Calculated properties

formula & symmetry & system & measured & method & remark & result \\
\hline
MgScIrPt & P4mm & - & - & r²SCAN & - & lattice constant a 3.229 Å; lattice constant c 6.159 Å \\
LiCdBO$_{3}$ & P$\bar{6}$ & - & a = 8.324, c = 3.264 Å (hexagonal, single crystal, X-ray diffraction) & r²SCAN & - & lattice constant a 8.312 Å; lattice constant c 3.254 Å \\
Sr$_{2}$Zn$_{4}$AlSn$_{3}$ & C222 & substitutional indium impurity at the zinc site (site 2 of 3), 1 in 12 & - & r²SCAN & - & lattice constant a 6.409 Å; lattice constant b 6.445 Å; lattice constant c 11.45 Å; mean distance from the doped site to its 4 nearest neighbours 2.866 Å; change in volume per atom 2.059 % \\
Ca$_{2}$Zn$_{3}$Ge & Pmc2$_{1}$ & - & - & GGA-PBEsol & - & lattice constant a 4.372 Å; lattice constant b 7.673 Å; lattice constant c 7.119 Å; density 4.852 g/cm³; mean distance to the nearest neighbour 2.720 Å; shortest distance between two atoms 2.549 Å \\
SrCrNiP$_{2}$ & I$\bar{4}$m2 & substitutional titanium impurity at the chromium site, 1 in 5 & - & r²SCAN & - & lattice constant a 3.842 Å; lattice constant c 12.20 Å; mean distance from the doped site to its 4 nearest neighbours 2.366 Å; change in volume per atom 4.497 % \\
Ca$_{2}$AgSi$_{3}$ & Fmmm & substitutional tin impurity at the silicon site (site 2 of 2), 1 in 12 & - & r²SCAN & - & lattice constant a 8.383 Å; lattice constant b 8.691 Å; lattice constant c 14.51 Å; mean distance from the doped site to its 3 nearest neighbours 2.557 Å; change in volume per atom 2.604 % \\
Y2FeIn8 & Cmmm & - & - & GGA-PBEsol & not the ground state; doubtful & lattice constant a 6.366 Å; lattice constant b 6.390 Å; lattice constant c 12.07 Å \\
MnFe$_{3}$Co$_{4}$Ni$_{8}$ & Pmm2 & substitutional copper impurity at the nickel site (site 1 of 8), 6.25% Cu & - & GGA-PBEsol & - & lattice constant a 3.483 Å; lattice constant b 3.529 Å; lattice constant c 13.89 Å; mean distance from the doped site to its 12 nearest neighbours 2.491 Å; change in volume per atom 0.234 % \\
In5P2AsSb2 & Cm & Si substituting for P, 1 in 6 & - & r²SCAN & - & lattice constant a 7.584 Å; lattice constant b 22.03 Å; lattice constant c 4.368 Å; mean distance from the doped site to its 4 nearest neighbours 2.578 Å; change in volume per atom 0.167 % \\
ordered Ge$_{0.75}$Si$_{0.25}$ & Pmma & substitutional carbon impurity at the germanium site (site 1 of 3), 1 in 24 & - & r²SCAN & - & lattice constant a 3.917 Å; lattice constant b 3.926 Å; lattice constant c 11.06 Å; mean distance from the doped site to its 4 nearest neighbours 2.100 Å; change in volume per atom -3.586 % \\
NbPt$_{12}$Zn$_{3}$ & P4/mmm & substitutional aluminum impurity at the platinum site (site 1 of 5), 1 in 24 & - & r²SCAN & - & lattice constant a 3.942 Å; lattice constant c 15.45 Å; mean distance from the doped site to its 12 nearest neighbours 2.741 Å; change in volume per atom 0.098 % \\
Ag$_{3}$Al$_{5}$ & P3m1 & substitutional zinc impurity at the aluminum site (site 6 of 10), 3.33% Zn & - & r²SCAN & doubtful: differences from other cells or methods may come from unequal k-meshes, smearings or other settings & lattice constant a 2.893 Å; lattice constant c 36.16 Å; mean distance from the doped site to its 12 nearest neighbours 2.852 Å; change in volume per atom -0.206 % \\
ScNi$_{2}$Au & P4/mmm & - & - & r²SCAN & - & lattice constant a 3.921 Å; lattice constant c 3.665 Å \\
HfZr$_{2}$SnSe$_{8}$ & P$\bar{3}$m1 & substitutional indium impurity at the hafnium site, 1 in 4 & - & r²SCAN+D3(BJ) & - & lattice constant a 3.799 Å; lattice constant c 24.59 Å; mean distance from the doped site to its 6 nearest neighbours 2.743 Å; change in volume per atom -0.251 % \\
MnPdTe & R3m & - & - & GGA-PBEsol & - & lattice constant a 4.387 Å; lattice constant c 10.82 Å \\
Heusler TiCu$_{2}$Al & - & substitutional nickel impurity at the aluminum site, 1 in 8 & - & r²SCAN & - & lattice constant a 5.957 Å; mean distance from the doped site to its 8 nearest neighbours 2.571 Å; change in volume per atom -1.164 % \\
Ba$_{2}$LaCu$_{5}$S$_{6}$ & C2/m & - & - & GGA-PBEsol & - & lattice constant a 13.55 Å; lattice constant b 4.036 Å; lattice constant c 10.18 Å \\
ZrV$_{2}$Ga$_{4}$ & I4/mmm & - & a = 6.462, c = 5.207 Å & r²SCAN & - & lattice constant a 6.434 Å; lattice constant c 5.156 Å; density 7.344 g/cm³; mean distance to the nearest neighbour 2.578 Å; shortest distance between two atoms 2.534 Å \\
HfTa$_{4}$Nb$_{2}$C$_{7}$ & C2/m & - & - & r²SCAN & - & lattice constant a 13.85 Å; lattice constant b 3.173 Å; lattice constant c 7.784 Å \\
ordered Ba$_{0.75}$Ca$_{0.25}$Se & Cmmm & substitutional sulfur impurity at the selenium site (next to 5 Ba and 1 Ca), 1 in 16 & - & HSE & - & lattice constant a 9.139 Å; lattice constant b 12.93 Å; lattice constant c 4.568 Å; mean distance from the doped site to its 6 nearest neighbours 3.182 Å; change in volume per atom -0.686 % \\
Zr$_{2}$Cu$_{2}$Si$_{2}$AsP & P4mm & substitutional manganese impurity at the copper site, 1 in 8 & - & GGA-PBEsol & - & lattice constant a 3.601 Å; lattice constant c 9.416 Å; mean distance from the doped site to its 8 nearest neighbours 2.491 Å; change in volume per atom 0.022 % \\
K3CuC4N4 & R3c & As substituting for C (2-fold site), 1 in 8 & - & r²SCAN & - & lattice constant a 9.817 Å; lattice constant c 17.15 Å; mean distance from the doped site to its nearest neighbour 1.678 Å; change in volume per atom 4.280 % \\
Ga$_{3}$Al$_{2}$N$_{2}$P$_{3}$ & Cm & substitutional oxygen impurity at the nitrogen site (next to 2 Al and 2 Ga), 1 in 6 & - & r²SCAN & - & lattice constant a 11.98 Å; lattice constant b 3.587 Å; lattice constant c 8.752 Å; mean distance from the doped site to its 4 nearest neighbours 2.091 Å; change in volume per atom 0.440 % \\
Au3Cu2 & C2/m & - & - & r²SCAN & - & lattice constant a 8.475 Å; lattice constant b 3.999 Å; lattice constant c 5.918 Å; density 15.64 g/cm³; mean distance to the nearest neighbour 2.672 Å; β of the conventional cell 130.5 ° \\
Mo$_{2}$Si$_{5}$C$_{7}$ & R3m & - & - & r²SCAN & - & lattice constant a 3.099 Å; lattice constant c 55.67 Å \\
Ti2OF5 & Imm2 & S substituting for O, 1 in 4 & - & GGA-PBEsol & - & lattice constant a 5.492 Å; lattice constant b 7.839 Å; lattice constant c 5.492 Å; mean distance from the doped site to its 2 nearest neighbours 2.158 Å; change in volume per atom 3.383 % \\
CaMn$_{2}$As$_{2}$ & P$\bar{3}$m1 & substitutional phosphorus impurity at the arsenic site, 1 in 12 & - & r²SCAN & - & lattice constant a 4.213 Å; lattice constant c 6.953 Å; mean distance from the doped site to its 4 nearest neighbours 2.485 Å; change in volume per atom -0.767 % \\
MgAu$_{14}$Al & P4/mmm & - & - & r²SCAN & - & lattice constant a 5.800 Å; lattice constant c 8.213 Å \\
WMoS3Se & P-3m1 & - & - & r²SCAN+D3(BJ) & - & lattice constant a 3.199 Å; lattice constant c 25.11 Å \\
Mn$_{2}$AuC & R$\bar{3}$m & - & - & r²SCAN & - & lattice constant a 2.925 Å; lattice constant c 19.74 Å \\
Ta2Co & I4/mcm & - & a = 6.116, c = 4.969 Å (diffraction) & r²SCAN & - & lattice constant a 6.080 Å; lattice constant c 4.966 Å \\
In$_{4}$GeSb$_{2}$S & Fmm2 & - & - & r²SCAN & - & lattice constant a 8.926 Å; lattice constant b 8.932 Å; lattice constant c 12.65 Å; density 5.319 g/cm³; mean distance to the nearest neighbour 2.690 Å; mean distance from S to its 4 nearest neighbours 2.696 Å \\